First-principles data

| Formula | Symmetry | System | experiment | Functional | Remark | Result |
|---|---|---|---|---|---|---|
| W4Ag | I4/m | - | - | PET-OMAD-S (machine-learned potential) | without LO-TO splitting | maximum zone-center phonon frequency (no LO-TO splitting) 195 1/cm |
| Pb2TiNbSe6 | P-3m1, trigonal | - | - | DFT-PBE | - | lowest zone-center optical phonon frequency (negative if imaginary) -83.80 1/cm |
| ordered W0.25Mo0.75Te2 | Pmm2, orthorhombic | uniaxially strained by +2% along [100] | - | rev-vdW-DF2 | - | computed energy gap 0.68 eV |
| BaSnO3 | Pm-3m, cubic | lattice parameters set to BaPbO3 values | unstrained BaSnO3 (Pm-3m): Debye temperature 522 K (polycrystal, 95% dense, from elastic constants, ultrasonic pulse-echo sound speeds); unstrained BaSnO3 (cubic, Pm-3m): longitudinal speed of sound 6373 m/s, or 6.373 km/s (ceramic, ultrasonic pulse-echo), transverse speed of sound 3814 m/s (ceramic, ultrasonic pulse-echo) | DFT (LDA) | - | isotropic aggregate VP 5.386 km s⁻¹; S-wave velocity of the polycrystalline material 3.382 km s⁻¹; elastic Debye temperature θD 445.9 K |
| NbCrCN | P3m1, trigonal | - | - | DFT-PBE | - | compression modulus 316 GPa |
| FeCoPtNi | Pmmm, orthorhombic | -1.2% equibiaxial strain in (010) | - | PET-OMat-S (machine-learned potential) | - | elastic strain energy 2.712 meV per atom; ⟨σ∥⟩ (tension positive) -2.950 GPa |
| HfSnSe4 | - | sheet | - | HSEsol | - | computed smallest direct gap 1.006 eV |
| ordered Hf1.5Ti1.5Al3C5 | P-3m1, trigonal | - | - | AM05 | - | average DOS within approximately ±0.4 eV of the Fermi level 0.119 states/eV per atom |